Simulation summary

| crystal | symmetry | case | method | computed electronic band gap [eV] | experiment |
|---|---|---|---|---|---|
| potassium niobate | Pm | - | GW (G₀W₀@LDA) | 3.32 | - |
| SnGeSi2O8 | P1 | -0.8% axial strain in the [001] direction | HSE06@PBE | 4.84 | - |
| GaAlSb2 | R3m | - | DFT-LDA | 0.31 | - |
| HfZrC2 | R-3m | (0001) in-plane biaxial strain of +1% | GGA-PBEsol | 0.00 | - |
| WMo3S4Se4 | Cm | - | PBE+D3(BJ) | 0.78 | - |
| hafnium diselenide | - | two-dimensional structure | HSE06 hybrid DFT | 1.16 | - |
| In3AlGaAs5 | Cm | -0.5% axial strain in the [010] direction | HSE06@PBE | 0.84 | - |
| Mg3S2Te | P3m1 | - | GGA-PBE | 1.31 | - |
| rock-salt barium sulfide | Fm-3m | - | GGA-PBEsol | 1.96 | band gap = 4.0 eV |
| HfSiC2 | P3m1 | - | r2SCAN meta-GGA | 1.18 | - |
| BaHfN2 | R3m | (0001) in-plane biaxial strain of -2.4% | HSE06@PBE | 2.77 | unstrained BaHfN2 (P4/nmm): band gap = 2.17 eV (polycrystal, optical absorption edge) |
| RuCo2Al | Fm-3m | - | GGA-PBEsol | 0.00 | - |
| MgMoO4 | I41/amd | - | TPSS | 3.80 | MgMoO4 (C2/m): optical gap = 4.97 eV (the energy at which the edge's Urbach tails converge, from 100 to 500 K, by optical absorption, on a single crystal) |
| baddeleyite (zirconium dioxide) | - | - | GGA-PBE | 3.63 | band gap = 5.83 eV (monoclinic, direct) |
| Ca4CI4 | I4/mmm | - | DFT-LDA | 0.00 | - |
| sodium metathioborate | P21/c | (001) in-plane biaxial strain of +2.25% | PBE+D3 | 2.12 | - |